DFT results

At the optB88-vdW level, L12 NbZn₃ (space group Pm3̄m, cubic) shows a volume of 15.4 Å³ per atom. In the lab, NbZn3 (Pm-3m) shows a volume of 15.22 Å³/atom (diffraction).
At the PET-MAD-S 1.6 (machine-learned potential) level, NaNbS2 (space group P63/mmc) (-0.75% biaxial strain in the (0001) plane) shows an energy relative to the unstrained cell of 1.317 meV/atom and a mean in-plane stress, positive in tension of -1.581 GPa.
At the PW91 level, A15 SiV₃ shows a density of states within about 0.2 eV of the Fermi level of 1.544 states/eV per atom.
According to PBEsol, cubic CoNbPb (space group F4̄3m, cubic) (+1.5% isotropic strain within the (110) plane) has a lowest optical phonon at the zone centre (negative if imaginary) of 169.8 cm⁻¹.
At the SevenNet-l3i5 (machine-learned potential) level, orthorhombic CFe₂ (space group Pnnm, orthorhombic) (+3% isotropic strain within the (100) plane) shows a volume of 9.8 Å³ per atom.
At the SCAN level, tetragonal PtSeTeZn (space group P4/mmm, tetragonal) (remark: doubtful: it includes the strain energy of another functional's geometry) shows an energy of formation of -0.28 eV per atom.
According to PBEsol, tetragonal CuPt₂ (space group I4/mmm, tetragonal) has a density of states within about 0.2 eV of the Fermi level of 1.216 states/eV per atom and a mean Fermi velocity of 3.490 10⁵ m/s.
According to PBEsol, GeSi3O8 (space group Pmmm) has a volume of 8.3 Å³ per atom.
At the PET-MAD-S 1.6+D3(BJ) (machine-learned potential) level, rhombohedral Sb₂Se₂Te (space group R3̄m, rhombohedral) (+2% biaxial strain in (0001), no Poisson relaxation) shows a lowest optical phonon at the zone centre (negative if imaginary) of 56.21 cm⁻¹.
At the PBE level, monoclinic AlGa₅P₆ (space group Cm, monoclinic) shows a hole mass (harmonic mean over directions) of 0.273 m_e.
According to LAK, tetragonal NbO₆Pb₂Sn (space group P4/mmm, tetragonal) has a density of states within about 0.2 eV of the Fermi level of 0.372 states/eV per atom.
At the PBE level, monoclinic ordered RuGe₀.₅Si₀.₅ (space group P2₁, monoclinic) (remark: doubtful: it includes the strain energy of another functional's geometry) shows an energy of formation of -0.36 eV per atom.
At the PBE level, Pb3ZrTi2O9 (space group P4mm) (+0.75% biaxial strain in the (001) plane) shows a volume of 14.2 Å³ per atom.
At the CHGNet 0.3.0 (machine-learned potential) level, Ag (space group Fm-3m) shows a bulk modulus of 74 GPa. In experiments on Ag (Fm-3m), the bulk modulus is 103.6 GPa (fcc, 298 K).
According to PBE, monoclinic AgCuLiS₂ (space group C2/m, monoclinic) has a density of states within about 0.2 eV of the Fermi level of 0.323 states/eV per atom.
At the PET-OMat-S (machine-learned potential) level, monoclinic ordered IrPtGe₀.₅Si₁.₅ (space group Pm, monoclinic) shows a shear modulus (Hill average) of 75.42 GPa, a Young's modulus (Hill average) of 198.7 GPa, a Poisson's ratio (Hill average) of 0.317, a longitudinal speed of sound in a polycrystal of 4.718 km/s, a transverse speed of sound in a polycrystal of 2.442 km/s and an elastic Debye temperature of 327.9 K.
At the PBEsol level, NaFeSe2 (space group C2221) shows a net moment of 0.00 μB per atom.
According to PBEsol, trigonal BeTe₄Zn₃ (space group P3m1, trigonal) has a volume of 26.5 Å³ per atom.
According to PBEsol, perovskite-type NbO₃Rb (space group Amm2, orthorhombic) (-1.5% isotropic strain within the (001) plane) (remark: without LO-TO splitting) has a top optical phonon of 608 cm⁻¹.
At the PBEsol level, orthorhombic ordered Ge₀.₅Sn₀.₂₅Si₀.₂₅O₂ (space group Pmmm, orthorhombic) shows a mean electron mass of 0.24 electron masses.
At the HSEsol level, a free-standing 2D crystal of ordered Sn₀.₅Ge₀.₅F₄ shows a theoretical smallest direct gap of 6.233 eV.
At the GW (G0W0@PBE) level, tetragonal ordered Sr₀.₅Ca₀.₅HfO₃ (space group P4/mmm, tetragonal) (at 3 GPa) shows a theoretical band gap of 5.46 eV.
At the PBE level, Au5Sn (space group R32) (-4.5% uniaxial strain along [1-100]) shows a density of states within about 0.2 eV of the Fermi level of 0.267 states/eV per atom, an energy relative to the unstrained cell of 8.948 meV/atom and a uniaxial stress, positive in tension of -3.913 GPa.
According to PET-MAD-S 1.6 (machine-learned potential), trigonal Al₃AsPSb (space group P3m1, trigonal) (-1.5% isotropic strain within the (0001) plane) has a volume of 23.6 Å³ per atom.